Simulation summary

Calculations on NbMoS3Se [P3m1] with GFN1-xTB (tight binding) yield a volume of 17 Å³ per atom.
Calculations on trigonal InGa3Se4 [P3m1] (-2% biaxial strain parallel to (0001)) with PBE+D3(BJ) yield a lattice constant a of 3.760 Å, a lattice constant c of 16.27 Å, a density of 5.334 g/cm³, a mean distance to the nearest neighbour of 2.502 Å, a shortest distance from Ga to its first shell of neighbours of 2.450 Å and a longest distance from Ga to its first shell of neighbours of 2.609 Å.
With spline MEAM (force field), we obtain for hexagonal diamond silicon [P63/mmc] (+1.2% biaxial strain parallel to (0001)) an energy relative to the unstrained cell of 3.903 meV/atom and a mean in-plane stress, positive in tension of 2.663 GPa.
Calculations on triclinic InGaAl2S5O [P1] (+3% biaxial strain parallel to (001)) with PBEsol (remark: doubtful) yield a hole mass (harmonic mean over directions) of 1.003 m_e.
With LDA (VWN), we obtain for CsCl-type IrAl a density of states within about 0.2 eV of the Fermi level of 0.259 states/eV per atom.
Calculations on rock-salt NaF [Fm-3m] (+2% uniaxial strain along [110]) with MACE-MPA-0 (machine-learned potential) yield an energy relative to the unstrained cell of 1.107 meV/atom and a uniaxial stress, positive in tension of 1.332 GPa.
With PBEsol, we obtain for tetragonal YBi2O4Cl [P4/mmm] an elastic Debye temperature of 297.2 K.
With rev-vdW-DF2, we obtain for monoclinic CrPtS4 [P2/m] (uniaxial [001] strain of +0.75%) a density of states within about 0.2 eV of the Fermi level of 0.432 states/eV per atom, a spin polarisation near the Fermi level of 42.54 %, a largest spin moment on one atom of 2.495 μB, an energy relative to the unstrained cell of 0.290 meV/atom and a uniaxial stress, positive in tension of 0.792 GPa.
With PBEsol, we obtain for AuAg2In [Fm-3m] (at 3 GPa) a density of states within about 0.2 eV of the Fermi level of 0.273 states/eV per atom and a mean Fermi velocity of 13.10 10⁵ m/s.
With SevenNet-0 (machine-learned potential), we obtain for tetragonal YSc2InN4 [I4/mmm] (-2.4% [110] uniaxial strain, lateral dimensions fixed) an energy relative to the unstrained cell of 7.603 meV/atom and a uniaxial stress, positive in tension of -8.015 GPa.
Calculations on tetragonal Mg2HgSeTe2 [I-4m2] with PBEsol (remark: doubtful) yield a static dielectric constant of 12.
With r2SCAN, we obtain for In5AlN6 [Pmm2] a volume of 15 Å³ per atom.
With PBEsol, we obtain for monoclinic Ir2PtNiSi4 [Pm] a lattice constant a of 5.318 Å, a lattice constant b of 3.492 Å, a lattice constant c of 5.984 Å, a density of 11.22 g/cm³, a mean distance to the nearest neighbour of 2.379 Å and a β of the conventional cell of 90.34 °.
With PET-OMat-S (machine-learned potential), we obtain for geikielite (MgTiO3) [R-3] an elastic constant C44 of 73.78 GPa, a Poisson's ratio (Hill average) of 0.277, a longitudinal speed of sound in a polycrystal of 8.452 km/s, a transverse speed of sound in a polycrystal of 4.692 km/s and an elastic Debye temperature of 709.5 K. Measurements on MgTiO3 (R-3) find a longitudinal speed of sound of 8.38 km/s (ilmenite structure, polycrystal), a transverse speed of sound of 4.49 km/s (ilmenite structure, polycrystal) and a Debye temperature of 687 K (from elastic constants, from the density and sound velocities measured by Liebermann).
Calculations on a two-dimensional crystal of InGaTe2 with PW91 yield an ionization energy of 5.4 eV.
Calculations on L12 Fe3Pd [Pm-3m] (spins alternating (111) planes) with PBE yield a density of 9.012 g/cm³ and a mean distance to the nearest neighbour of 2.598 Å.
With GFN1-xTB (tight binding), we obtain for HfSi7C8 [P3m1] an electron effective mass of 4.93 electron masses.
Calculations on C1b NiMnSb with WC yield a magnetic moment of 1.3 μB per atom. When it is measured, the saturation moment per atom is 1.283 μB.
Calculations on tetragonal Pb2TiNbO6 [P4/mmm] (under an applied pressure of 20 GPa) with PBE yield a lattice constant a of 5.512 Å, a lattice constant c of 3.919 Å, a density of 9.081 g/cm³, a mean distance to the nearest neighbour of 2.105 Å, a shortest distance from Pb to its first shell of neighbours of 2.756 Å and a longest distance from Pb to its first shell of neighbours of 2.764 Å.
With PBE+D3(BJ), we obtain for hexagonal NbMoN2Br2 [P-6m2] a density of states within about 0.2 eV of the Fermi level of 0.524 states/eV per atom.
Calculations on rhombohedral Li2TaNbS6 [R3] with SevenNet-l3i5 (machine-learned potential) (remark: without LO-TO splitting) yield a highest zone-center phonon of 436 cm⁻¹.
With LAK, we obtain for MnFe2Si [Fm-3m] a density of states within about 0.2 eV of the Fermi level of 0.918 states/eV per atom, a mean Fermi velocity of 2.922 10⁵ m/s, a spin polarisation near the Fermi level of -24.69 % and a largest spin moment on one atom of 2.350 μB.
Calculations on tetragonal BaCaHf2O6 [I4mm] with LDA yield a volume of 14 Å³ per atom.
With PBE, we obtain for monoclinic In2GaAl3N6 [Cm] an electron effective mass of 0.20 electron masses.